{"compound": "AgAu7CuSn2", "space_group": "Cm, no. 8", "method": "PET-OMat-S (machine-learned potential)", "volume [Å³/atom]": 19.3}
{"compound": "GeSb3", "space_group": "R-3m", "method": "LDA", "volume [Å³/atom]": 27.2}
{"compound": "CaTiF6", "space_group": "R-3m, no. 166", "method": "PET-MAD-S 1.6 (machine-learned potential)", "volume [Å³/atom]": 12.0}
{"compound": "Cu3AlTe4", "space_group": "I-42m, no. 121", "method": "PET-OMat-S (machine-learned potential)", "volume [Å³/atom]": 26.7}
{"compound": "chalcopyrite CdSiAs2", "space_group": "I-42d", "method": "PBEsol", "volume [Å³/atom]": 23.7}
{"compound": "Hf3ZrCo2", "space_group": "Pmc21, no. 26", "method": "PBEsol", "volume [Å³/atom]": 17.6}
{"compound": "KLi2As", "space_group": "Pmmn", "method": "HSE06", "volume [Å³/atom]": 23.2}
{"compound": "HoNiGe2", "space_group": "Cmcm", "method": "r2SCAN", "volume [Å³/atom]": 17.6}
{"compound": "Zn2HgS3", "space_group": "Cmc21, no. 36", "method": "Stillinger-Weber (force field)", "volume [Å³/atom]": 21.4}
{"compound": "Mg2LaZn4", "space_group": "I4/mmm, no. 139", "method": "r2SCAN+SOC", "volume [Å³/atom]": 19.4}
{"compound": "VRu2Ni", "space_group": "P4/mmm, no. 123", "method": "PBEsol", "volume [Å³/atom]": 12.4}
{"compound": "TaTiV3W", "space_group": "R3m, no. 160", "method": "HSE12s", "volume [Å³/atom]": 15.1}
{"compound": "K2AgSb", "space_group": "Cmcm", "method": "r2SCAN", "volume [Å³/atom]": 34.3, "experiment": "K2AgSb (C2221): volume 33.97 Å³/atom (diffraction)"}
{"compound": "Cd2SSe", "space_group": "I41/amd", "method": "PET-OMat-S (machine-learned potential)", "volume [Å³/atom]": 22.3}
{"compound": "Rb2SnBr5Cl", "space_group": "I4mm", "method": "PBEsol", "volume [Å³/atom]": 32.7}
{"compound": "Zr3Co2PtAl3", "space_group": "P-62m, no. 189", "method": "MACE-MPA-0 (machine-learned potential)", "volume [Å³/atom]": 16.5}
{"compound": "BaCaMn4Bi4", "space_group": "Pm, no. 6", "method": "HSE06", "remark": "not the ground state; doubtful: it relaxed to a cell whose proportions differ from the given one's by over 8%", "volume [Å³/atom]": 30.0}
{"compound": "AgAl6", "space_group": "I4/mmm, no. 139", "method": "PBEsol", "volume [Å³/atom]": 16.2}
{"compound": "LaAlWO6", "space_group": "P312, no. 149", "method": "PET-OMat-S (machine-learned potential)", "volume [Å³/atom]": 13.2}
{"compound": "CdHg3S2TeSe", "space_group": "Imm2, no. 44", "method": "PET-OMAD-S (machine-learned potential)", "volume [Å³/atom]": 28.3}
{"compound": "Y4N2STeSe", "space_group": "Cm", "method": "PBEsol", "volume [Å³/atom]": 22.4}
{"compound": "Ag2CdSiSSe3", "space_group": "Cm, no. 8", "method": "r2SCAN", "volume [Å³/atom]": 24.8}
{"compound": "BaSrAu4Al2Sn2", "space_group": "Imma, no. 74", "method": "PBEsol", "volume [Å³/atom]": 23.2}
{"compound": "HfZr5S2Se10", "space_group": "P1, no. 1", "method": "HSE06+D3", "volume [Å³/atom]": 25.5}
{"compound": "Zn6S5Se", "space_group": "C222", "method": "HISS", "volume [Å³/atom]": 20.1}
{"compound": "V2GaC", "space_group": "R3m, no. 160", "method": "SevenNet-l3i5 (machine-learned potential)", "volume [Å³/atom]": 12.0}
{"compound": "TlAlPo2", "space_group": "I4/mcm", "method": "PET-MAD-S 1.6 (machine-learned potential)", "volume [Å³/atom]": 34.7}
{"compound": "Ba2Mn3As2O2", "space_group": "I4/mmm, no. 139", "method": "MACE-MPA-0 (machine-learned potential)", "remark": "not the ground state; doubtful: it relaxed to a cell whose proportions differ from the given one's by over 8%", "volume [Å³/atom]": 21.0}
{"compound": "Zr2VN2", "space_group": "C2/m, no. 12", "method": "PBEsol", "volume [Å³/atom]": 12.7}
{"compound": "LiMg2InSe4", "space_group": "Ama2", "method": "PBEsol", "volume [Å³/atom]": 26.0}
{"compound": "CuHfP2", "space_group": "P4/nmm, no. 129", "method": "r2SCAN", "volume [Å³/atom]": 14.8}
{"compound": "La4Au3Cu", "space_group": "Pmm2, no. 25", "method": "PBEsol", "volume [Å³/atom]": 26.0}